[PBE] LiBi2NbO6 (space group Pm), +2% biaxial strain in the (010) plane: electron band mass = 1.07 m_0
[PET-MAD-S 1.6 (machine-learned potential)] Pd-Au-Pb compound PdAuPb4 (space group I422), ε_biax = +2.4% in the (001) plane, all other strains zero: E_strain = 9.645 meV/atom, mean in-plane stress (negative in compression) = 2.517 GPa
[r2SCAN] GeIr3LaSi (space group P63/mmc): density of electronic states g(E) within roughly 0.4 eV on either side of the Fermi level = 0.273 states/eV per atom
[GFN1-xTB (tight binding)] AsIn3P2 (space group I-4m2), (100)-plane biaxial strain: -1.6%: E_strain = 4.170 meV/atom, mean in-plane stress (negative in compression) = -1.551 GPa
[r2SCAN] BiSbSeTe2, sheet, -3% uniaxial strain along a shortest lattice vector: theoretical minimum vertical band gap = 1.193 eV
[r2SCAN] GeNi4Si3 (space group Pm), under +2.25% shear between [100] and [001]: theoretical VBM–CBM gap = 0.00 eV
[PET-OMat-S+D3(BJ) (machine-learned potential)] BiTe (space group P-3m1), +1.6% biaxial strain in the (0001) plane: E_strain = 2.667 meV/atom, mean in-plane stress (negative in compression) = 0.770 GPa
[r2SCAN] CSi (space group P-6m2): formation energy from the elements = 1.12 eV atom⁻¹; vs observed: CSi (phase not stated): formation enthalpy -65.3 kJ/mol (298 K, marked uncertain)
[PET-OMat-S (machine-learned potential)] beta-NV2 (space group P-31m): average volume per atom = 10.6 Å^3/atom
[MS2] lithium iron tin germanide LiFe6SnGe3 (space group R3m) (remark: doubtful: it includes the strain energy of another functional's geometry): formation energy from the elements = -0.12 eV atom⁻¹
[LDA] LiYPCl (space group R3m), +1.5% biaxial strain in the (0001) plane: electron band mass = 0.80 m_0
[MACE-MPA-0 (machine-learned potential)] OSeZn2 (space group P3m1): polycrystalline shear modulus in the Voigt-Reuss-Hill approximation = 16.30 GPa, Young's modulus (Voigt–Reuss–Hill average) = 45.41 GPa, single-crystal elastic constant C11 = 88.73 GPa, single-crystal elastic constant C12 = 71.03 GPa, single-crystal elastic constant C13 = 47.25 GPa, single-crystal elastic constant C33 = 130.7 GPa
[SevenNet-0 (machine-learned potential)] AlC2Ta3 MAX phase, (10-10)-plane biaxial strain: -1.5%: average volume per atom = 13.2 Å^3/atom; vs observed: unstrained AlC2Ta3 (P63/mmc): volume 13.32 Å³/atom (293 K, diffraction)
[PBE+D3(BJ)] copper selenide CuSe3 (space group P4/mmm): mean Fermi speed = 11.69 10⁵ m/s
[PBEsol] In4Ga2P3As3 (space group Cm), -0.5% biaxial strain in the (001) plane: E_strain = 0.642 meV/atom, mean in-plane stress (negative in compression) = -0.690 GPa
[PET-OMAD-S (machine-learned potential)] TeMoO6 (space group P4/mmm): bulk modulus = 161 GPa
[LDA] Ge5HfN8 (space group I-4): electron band mass = 0.25 m_0
[PBE] zinc blende NiO (space group F-43m): average volume per atom = 11.3 Å^3/atom; vs observed: NiO (Fm-3m): volume 9.12 Å³/atom (diffraction)
[MACE-MPA-0 (machine-learned potential)] PtPdNi2Ge4 (space group Pm), +1.5% biaxial strain in the (001) plane: E_strain = 3.493 meV/atom, mean in-plane stress (negative in compression) = 2.401 GPa
[r2SCAN] laffittite (AgAsHgS3), (010)-plane biaxial strain: +1.6%: longest S–neighbour distance in the first coordination sphere = 2.966 Å, perpendicular strain ε⊥ along the (010) normal = -1.201 %
[PBE] W-Co-Cu-Al compound W2Co2CuAl3 (space group Pmmm), (100)-plane biaxial strain: +1.5%: density of electronic states g(E) within roughly 0.2 eV on either side of the Fermi level = 0.826 states/eV per atom, E_strain = 2.503 meV/atom, mean in-plane stress (negative in compression) = 1.889 GPa
[PBE] LiAlO2 (space group R-3m) (remark: without LO-TO splitting): highest-frequency Γ mode without LO–TO splitting = 829 1/cm
[PBEsol] Zr2SbN2 (space group I4/mmm), at 2 GPa (remark: without LO-TO splitting): highest-frequency Γ mode without LO–TO splitting = 703 1/cm
[r2SCAN] barium strontium zirconium oxide Ba3SrZr2O8 (space group Amm2), uniaxially strained by +3% along [001], zero transverse strain (remark: doubtful): hole effective mass mh* harmonically averaged over directions = 1.647 m_0